| Formula | Symmetry | System | Method | Calculated band gap [eV] | measured |
|---|---|---|---|---|---|
| Be2 Na2 O3 | P2_1/c | (001)-oriented surface, slab thickness = 7.4 Å | HSE06@PBE | 4.53 | - |
| B2 HfRu | Pm-3m | (110)-oriented surface, slab thickness = 6.8 Å | r2SCAN meta-GGA | 0.00 | - |
| F1 H3 Na4 | P4/mmm | (110)-oriented surface, slab thickness = 7.2 Å | HSE06@PBE | 4.34 | - |
| Al1 B1 N2 | - | (11-20) surface slab, approximately 9 Å thick, indexed in the unit cell of the ordered structure | PBE0@PBE | 4.65 | - |
| ordered Sn0.5Si0.5O2 | Pmn2_1 | (100)-oriented surface, slab thickness = 8.9 Å | DFT (PBEsol) | 0.52 | - |
| zinc-blende InP | F-43m | - | HSE06@PBE | 1.34 | band gap = 1.29 eV (zincblende, 300 K) |
| alpha-SnS | Pnma | atomically thin sheet, 3 ML | DFT-LDA | 1.09 | SnS (orthorhombic monolayer, Pnma): optical gap = 1.4 eV (monolayer, UV-visible absorption) |
| Cu1 Li1 S1 | P6_3/mmc | (11-20)-oriented surface, slab thickness = 5.8 Å | B3LYP | 3.54 | Cu1 Li1 S1 (phase not stated): optical gap = 2.0 eV (assuming indirect transition, sputtered film, optical transmission and reflection) |
| Al5 Co1 Ni4 | P4/mmm | - | DFT (PBEsol) | 0.00 | - |
| ordered ZnS0.75Se0.25 | Amm2 | - | r2SCANh | 2.82 | - |
| Ga1 Li1 S2 | P-3m1 | (10-10)-oriented surface, slab thickness = 15.3 Å | DFT (PBEsol) | 1.35 | Ga1 Li1 S2 (Pna21): optical gap = 4.02 eV (at 80 K, from a Tauc plot of absorption, on a single crystal) |
| Ba6Sr6Pb4S3O | Fmm2 | - | DFT (PBE) | 0.00 | - |
| Cd1 Mg1 Te4 Zn2 | Cm | (010)-oriented surface, slab thickness = 6.6 Å | PBE0@PBE | 3.13 | - |
| S1 Se1 W1 | R3m | - | PBE+D3(BJ) | 0.82 | S1 Se1 W1 (R3m): optical gap = 1.77 eV (film, 1 layer, 295 K, micro-photoluminescence peak) |
| O4 Sc1 Ta1 | Pc | - | GW (G₀W₀@PBE) | 4.45 | - |
| Hf1 N2 W1 | P-6m2 | (11-20)-oriented surface, slab thickness = 5.9 Å | r2SCAN meta-GGA | 0.00 | - |